Computed values

Compound; Symmetry; Case; Method; Remark; Result; measured
rutile (titanium dioxide); -; with +1.2% equibiaxial strain applied parallel to (001); rSCAN; -; "calculated largest energy gap near the Fermi level 2.194 eV; calculated energy of the lowest unoccupied state relative to the highest occupied state 2.194 eV"; unstrained TiO2 (rutile, P42/mnm): band gap = 3.0 eV
hexagonal close-packed nickel; -; substitutional Pt impurity, doped with 6.25% platinum; PBE; -; "average DOS within approximately ±0.4 eV of the Fermi level 1.626 states/eV per atom; spin polarisation of the electronic states near the Fermi level -67.79 %; net spin magnetization integrated over the cell 9.882 Bohr magnetons; maximum local spin moment 0.704 Bohr magnetons"; -
Ge3Si3N8; Pm; -; r2SCAN; -; "cell parameter a 7.810 Å; b-axis length 2.993 Å; cell parameter along the c axis 7.839 Å"; -
La3In4Ge; I4/mcm; -; PET-OMAD-S (machine-learned potential); -; ΔHf -0.58 eV/atom; -
NiAl; P6/mmm; (10-11) surface, 4.8 Å film; PBE; doubtful: it includes the strain energy of another functional's geometry; surface energy 2.41 J m⁻²; -
PdSe2; Pa-3; -; optB86b-vdW; doubtful: it includes the strain energy of another functional's geometry; ΔHf -0.26 eV/atom; -
InGa5N6; P1; neutral Ga vacancy (site 2 of 5), 24-atom cell; B3LYP; doubtful: the run may have ended in a false, metastable or unconverged electronic or spin state; "calculated largest energy gap near the Fermi level 0.269 eV; calculated energy of the lowest unoccupied state relative to the highest occupied state 0.000 eV"; -
SnPbGe2Se2S2; P1; -; PBEsol; -; calculated bandgap 0.00 eV; -
TaNbGeSe; P1; -; WC; -; mixing energy relative to Nb2GeSe and Ta2GeSe in the Imm2 structure -0.919 meV per atom; -
cubic strontium stannate; -; -; PBE; -; V/N 13.8 Å³ per atom; SrSnO3 (Pnma): volume = 13.13 Å³/atom (diffraction)
alpha-Al2O3; R-3c; -; PBE; -; "cell parameter a 4.817 Å; cell parameter along the c axis 13.14 Å"; a = 4.758, c = 12.991 Å (sapphire, 298 K)
In2GaP2As; Imm2; (010) surface plane, slab thickness = 8.2 Å; revPBE; -; ionization potential 4.93 eV; -
AuCuAl4; I422; -; PBE; -; average DOS within approximately ±0.2 eV of the Fermi level 0.358 states/eV per atom; -
wurtzite mercury telluride; P6_3mc; (11-20) surface plane, slab thickness = 11.5 Å; SevenNet-0 (machine-learned potential); -; surface energy 0.05 J m⁻²; -
Ti5NiBSi2; Amm2; -; LDA; -; calculated bandgap 0.00 eV; -
GaAl2As3; P3m1; neutral As vacancy (next to 1 Al and 3 Ga), 24-atom cell; PBEsol; -; "mean radial shift ⟨Δr⟩ of the defect's first neighbours (negative if inward) -0.201 Å; largest atomic shift in the host crystal 0.531 Å"; -